compound	space group	case	theory	remark	result	experiment
ordered K0.25Li0.75BO2	R-3	-	r2SCAN	-	convex hull distance ΔE_hull 0.0 meV atom⁻¹; cohesion energy 5.86 eV per atom; volumetric mass density 2.39 g cm⁻³	-
FeCr2O4	Cmcm	-	r2SCAN+U	has imaginary modes; without LO-TO splitting	highest-frequency Γ mode without LO–TO splitting 660 cm⁻¹	FeCr2O4 (Fd-3m): highest zone-centre phonon = 674 cm⁻¹ (single crystal, Raman)
ordered Ga0.25Al0.75N	Cm	-	r2SCAN	-	fixed-lattice dE_VBM/dT at 300 K 0.18 meV/K; shift of the valence band top due to zero-point vibrations in a fixed cell 177 meV; electron–phonon renormalisation of the valence band maximum at 300 K with fixed lattice parameters 205 meV	-
CrPSe3S	C2/m	at T = 300 K	r2SCAN+rVV10	-	50% thermal conductivity accumulation frequency 38 cm⁻¹; 90% thermal conductivity accumulation frequency 89 cm⁻¹	-
Th3Bi4	I-43d	-	r2SCAN+rVV10	-	average phonon frequency ⟨ω⟩ 86 cm⁻¹; Debye temperature θD from the average phonon frequency 165 K; max. phononic bandgap width 0 cm⁻¹; zero-point vibrational energy (ZPVE) 16.0 meV atom⁻¹; cv at 298 K 0.112 J/g·K	-
rhodonite (CaMn4Si5O15)	-	-	r2SCAN+U	-	formation energy from the elements -2.85 eV per atom	-
ordered Ba2FeW0.5Mo0.5O6	C2	-	r2SCAN+U	-	rms displacement u_rms of W along [100] at T = 298 K 0.057 Å; W rms displacement from equilibrium along b, ⟨u_b²⟩^(1/2), at 298 K 0.056 Å; √⟨u_c²⟩ of W at 298 K 0.057 Å; rms displacement u_rms of Mo along [100] at T = 298 K 0.059 Å; Mo rms displacement from equilibrium along b, ⟨u_b²⟩^(1/2), at 298 K 0.059 Å; √⟨u_c²⟩ of Mo at 298 K 0.059 Å	-
SrMg2As2	P-3m1	-	r2SCAN and r2SCAN+rVV10	-	wavenumber of the highest-lying longitudinal polar phonon 304 cm⁻¹	-
AgAlSeS	Cc	-	HSE06	-	ε∞ 5.42; refraction index 2.33; linear birefringence 0.073; sub-bandgap reflectance 0.159; electronic contribution to the polarizability 13.0 Å³ per formula unit	-
Ba3CdTa2O9	P-3m1	electrons	r2SCAN with spin–orbit coupling	-	Seebeck coefficient S at T = 600 K and doping concentration 1e+18 cm⁻³ -674 uV/K; Seebeck coefficient S at T = 600 K and doping concentration 1e+19 cm⁻³ -476 uV/K; Seebeck coefficient S at T = 600 K and doping concentration 1e+20 cm⁻³ -288 uV/K; Seebeck coefficient S at T = 600 K and doping concentration 1e+21 cm⁻³ -148 uV/K	-
BaZnSnF6	P3	-	r2SCAN	-	n (E ⊥ c) 1.701; refractive index for polarisation parallel to the c-axis 1.624	-
YAP (YAlO3)	-	holes	HSE06 with spin–orbit coupling	-	maximum power factor divided by relaxation time at 300 K 17 ×10¹⁰ W/(m K² s); maximum power factor divided by relaxation time at 600 K 32 ×10¹⁰ W/(m K² s); maximum power factor divided by relaxation time at 900 K 36 ×10¹⁰ W/(m K² s)	-
BaSrTi2N4	P4mm	at 300 K	r2SCAN	-	lattice thermal conductivity κL 7.3 W/(m·K); isotopically pure κph 7.4 W/(m·K); phonon thermal conductivity for a grain size of 100 nm 5.1 W/(m·K); lattice component of thermal diffusivity 3.4 mm²/s; CV 2.13 MJ/(m³ K); anharmonic phonon linewidth as a percentage of phonon frequency (weighted by heat capacity) 1.8	-
ZnAl2S4	I-42m	-	r2SCAN	-	longitudinal piezoelectric e constant maximised over direction 0.17 C/m²; maximum longitudinal piezoelectric strain coefficient 1.9 pC/N; largest piezoelectric shear constant d 3.3 pC/N; unsigned hydrostatic piezo coefficient dh 0.0 pC/N; longitudinal piezoelectric g constant maximised over direction 28.3 mV m/N; highest electromechanical coupling constant K² (thickness mode) 0.4 %	-
HfZrS6	Pm	-	r2SCAN	-	refractive index with the optical electric field parallel to the z axis 2.304; refractive index for light polarized along the a axis 2.699; n (E ∥ b) 2.841	-
Ag2SiP2	I-42d	holes	r2SCAN with spin–orbit coupling	The undoped crystal's own electrons and holes change the coefficient by 10 μV/K or more up to 10¹⁸ per cm³ at 600 K and up to 10¹⁹ at 900 K, and the second set's often at heavier doping and lower temperature too. Those values, of which some even have their sign reversed, hang on the gap, and on giving electrons and holes the same relaxation time. r2SCAN usually makes a gap too narrow. HSE06 gives these bands a gap of 0.62 eV	maximum power factor divided by relaxation time at 300 K 7.8 ×10¹⁰ W/(m K² s); maximum power factor divided by relaxation time at 600 K 26 ×10¹⁰ W/(m K² s); maximum power factor divided by relaxation time at 900 K 41 ×10¹⁰ W/(m K² s)	-